Simulation summary

* rhombohedral intermetallic CoNi [R-3m]: WC N(E) within ~0.2 eV of EF 1.068 states/eV per atom, average Fermi velocity 3.466 10⁵ m/s, spin polarization around the Fermi energy -70.38 %, maximum spin magnetic moment on a single atom 1.631 Bohr magnetons [experiment: CoNi (Fm-3m): ordered moment 1.8 μB (for Co, neutron diffraction)]
* (100)-oriented C11b NbSi2 surface [I4/mmm], 4.9 Å film: PBEsol (remark: doubtful) N(E) within ~0.2 eV of EF 0.598 states/eV per atom
* (11-20)-oriented rhombohedral intermetallic InGaBi2 surface [R-3m], 6.4 Å film: WC (remark: doubtful) N(E) within ~0.2 eV of EF 0.533 states/eV per atom
* (10-10)-oriented ε-TaN surface [P-62m], 15.1 Å film: PBE N(E) within ~0.2 eV of EF 0.370 states/eV per atom
* orthorhombic platinum palladium silicide (PtPdSi2) [Pmn21], (100)-oriented surface, 7.1 Å film: PBE N(E) within ~0.2 eV of EF 0.384 states/eV per atom
* monoclinic intermetallic WMo [C2/m]: vdW-DF-cx N(E) within ~0.2 eV of EF 0.531 states/eV per atom
* (111)-oriented fcc Pd surface, 13.4 Å film: PBEsol N(E) within ~0.2 eV of EF 2.215 states/eV per atom
* (001)-oriented rock-salt TiN surface, 10.6 Å film: PBE N(E) within ~0.2 eV of EF 0.439 states/eV per atom
* (100)-oriented TiSi2-type TiGe2 surface, 5.0 Å film: r²SCAN N(E) within ~0.2 eV of EF 0.659 states/eV per atom
* NbWS4 [Cm]: PBE+D3(BJ) N(E) within ~0.2 eV of EF 0.445 states/eV per atom
* (100)-oriented monoclinic intermetallic AgAl3 surface [C2/m], 14.3 Å film: PBE (remark: doubtful: the k-mesh, or the interpolation on it, may be too coarse) N(E) within ~0.2 eV of EF 0.406 states/eV per atom
* α′-Ag3In [Pm-3m], (111) surface, 7.2 Å film: LDA (remark: doubtful) N(E) within ~0.2 eV of EF 0.481 states/eV per atom
* (111)-oriented Cu3Au-type MnPt3 surface, 11.2 Å film: revPBE (remark: doubtful) N(E) within ~0.2 eV of EF 0.883 states/eV per atom
* ZrTi2N3 [P-3m1]: PBEsol N(E) within ~0.2 eV of EF 0.356 states/eV per atom
* orthorhombic tantalum niobium silicide (Ta2NbSi6) [C222], (001)-oriented surface, 13.2 Å film: r2SCAN+rVV10 N(E) within ~0.2 eV of EF 0.634 states/eV per atom
* orthorhombic titanium selenide (TiSe) [Pnma], (100)-oriented surface, 12.8 Å film: LDA N(E) within ~0.2 eV of EF 0.953 states/eV per atom
* (110)-oriented cubic intermetallic TiFe surface [Pm-3m], 12.4 Å film: PBEsol (remark: doubtful) N(E) within ~0.2 eV of EF 0.709 states/eV per atom
* indium phosphide (InP), slab cut parallel to the (110) plane, about 8 Å thick, with Ga for the outermost In: PBEsol N(E) within ~0.2 eV of EF 0.379 states/eV per atom
* rhombohedral intermetallic Fe3Ni2 [R-3m]: WC N(E) within ~0.2 eV of EF 1.116 states/eV per atom, spin polarization around the Fermi energy -70.40 %, maximum spin magnetic moment on a single atom 2.727 Bohr magnetons [experiment: Fe0.6Ni0.4 (alloy, Fm-3m): ordered moment 2.44 μB (polycrystal, for Fe, 298 K, disordered, neutron scattering)]
* In [I4/mmm]: PBEsol N(E) within ~0.2 eV of EF 0.452 states/eV per atom, average Fermi velocity 15.23 10⁵ m/s
* tetragonal copper oxide (CuO) [P42/mmc], (101)-oriented surface, 7.7 Å film: PBEsol (remark: doubtful: the k-mesh, or the interpolation on it, may be too coarse) N(E) within ~0.2 eV of EF 0.701 states/eV per atom
* tantalum carbide (TaC), slab cut parallel to the (001) plane, about 11 Å thick, with V for the outermost Ta: optB88-vdW N(E) within ~0.2 eV of EF 0.468 states/eV per atom
* 3R-NbS2, two-dimensional crystal, 1 layer: rev-vdW-DF2 N(E) within ~0.2 eV of EF 0.880 states/eV per atom
* tetragonal cobalt boride (Co2B) [I4/mcm]: LDA N(E) within ~0.2 eV of EF 1.059 states/eV per atom, spin polarization around the Fermi energy -52.29 %, maximum spin magnetic moment on a single atom 1.040 Bohr magnetons [experiment: ordered moment 0.764 μB (for Co, saturation magnetization)]
* Ti [P6/mmm], (10-10) surface, 6.6 Å film: rev-vdW-DF2 N(E) within ~0.2 eV of EF 1.817 states/eV per atom
* (110)-oriented bcc Nb surface, 4.6 Å film: PBE N(E) within ~0.2 eV of EF 1.363 states/eV per atom
* (110)-oriented orthorhombic MoPAs surface [Cmc21], 12.4 Å film: PBEsol N(E) within ~0.2 eV of EF 0.513 states/eV per atom
* (100)-oriented orthorhombic intermetallic NbMo surface [Cmmm], 6.5 Å film: PBE N(E) within ~0.2 eV of EF 1.925 states/eV per atom
* (10-10)-oriented CdI2-type NiTe2 surface, 16.6 Å film: PBEsol N(E) within ~0.2 eV of EF 0.556 states/eV per atom
* (010)-oriented orthorhombic PtNiGeSi surface [Pmc21], 17.7 Å film: PBEsol N(E) within ~0.2 eV of EF 0.401 states/eV per atom
* intermetallic PdAu, slab cut parallel to the (11-20) plane, about 7 Å thick ({110} on the underlying cubic axes), with Pt for the outermost Pd: PBE N(E) within ~0.2 eV of EF 0.903 states/eV per atom
* tetragonal intermetallic RuCoAl2 [P4/mmm]: PBEsol N(E) within ~0.2 eV of EF 0.559 states/eV per atom, average Fermi velocity 3.905 10⁵ m/s